Computed values

CrVO4-type InVO4, shear strain of +2.25% between the [010] and [001] directions / evGW0@r2SCAN / calculated smallest direct gap: 5.968 eV
tetragonal CaAg2Se2 [No. 139] / HSE / calculated smallest direct gap: 1.320 eV / median energy of the optical transitions: 4.792 eV
orthorhombic Na3HF2 [No. 71], +1.6% axial strain in the [001] direction / N12-SX / calculated smallest direct gap: 6.944 eV
tetragonal SiS2 [I-42d], +1.6% biaxial strain in the (001) plane / PBE0-1/3 / calculated smallest direct gap: 5.759 eV / energy relative to the unstrained cell: 0.804 meV/atom / mean in-plane stress, positive in tension: 0.442 GPa
In2BiSbS2 [Cm], -2% uniaxial strain along [010] / DD-r2SCANH / calculated smallest direct gap: 1.662 eV
trigonal TlBiCl6 [No. 149] / MN12-SX / calculated smallest direct gap: 3.435 eV
trigonal Ge3S4Se2 [No. 156] / rSCAN / calculated smallest direct gap: 0.838 eV
FeSi-type RuSi [P213], +1% uniaxial strain along [110], other dimensions held / HSE / calculated smallest direct gap: 0.866 eV / energy relative to the unstrained cell: 1.712 meV/atom / uniaxial stress, positive in tension: 4.216 GPa; vs observed: unstrained RuSi (P213): band gap = 0.31 eV (activated resistivity)
rhombohedral BaB2GeO6 [No. 148], -1.5% axial strain in the [0001] direction / HSE / calculated smallest direct gap: 6.239 eV
orthorhombic IrPTe [No. 31] / HSEsol / calculated smallest direct gap: 1.816 eV
monoclinic Na4Zr2Se3S3 [No. 8] / PBEsol0+SOC / calculated smallest direct gap: 2.513 eV
rhombohedral ScCa2BiO6 [No. 146], shear strain of +2.25% between the [0001] and [11-20] directions / HSE / calculated smallest direct gap: 3.941 eV
monoclinic Ba4Y3LuO10 [No. 8], under biaxial strain of -1% in the (010) plane / HSE / calculated smallest direct gap: 4.100 eV
Ca2CN2Cl2 [C2/m] / GGA-PBEsol / calculated smallest direct gap: 4.687 eV
monoclinic Ta2S5 [No. 12] / rSCAN (remark: doubtful: the gap is so narrow that the bands may be crossed or inverted) / calculated smallest direct gap: 0.366 eV
rhombohedral ZnGaAsS [No. 160], under biaxial strain of +2.25% in the (0001) plane / HSE / calculated smallest direct gap: 1.848 eV
tetragonal B3N2As [No. 119], -3.6% uniaxial deformation along [001], cell otherwise fixed / GFN1-xTB (tight binding) / calculated smallest direct gap: 3.234 eV
stannite Cu2ZnSiTe4 [No. 121] / WC / calculated smallest direct gap: 0.199 eV; vs observed: band gap = 1.47 eV (tetragonal)
chalcopyrite ZnGeP2 / WC / calculated smallest direct gap: 1.269 eV; vs observed: smallest direct gap = 2.34 eV (300 K, reflectance spectra)
vacancy-ordered double perovskite Rb2TeBr6 / r²SCAN / calculated smallest direct gap: 2.416 eV
LuHAt2 [P63/mmc] / HSE06+D3 / calculated smallest direct gap: 3.620 eV
Mg2Cd5STe6 [R3m] / optB88-vdW / calculated smallest direct gap: 0.366 eV
monoclinic SnPtS2TeSe [No. 12], +1.2% axial strain in the [010] direction / r2SCAN+D3(BJ) / calculated smallest direct gap: 0.852 eV
monoclinic Sr2SiS4 [No. 11] / HSE / calculated smallest direct gap: 4.162 eV; vs observed: band gap = 4.35 eV (monoclinic P21/m, powder, diffuse reflectance)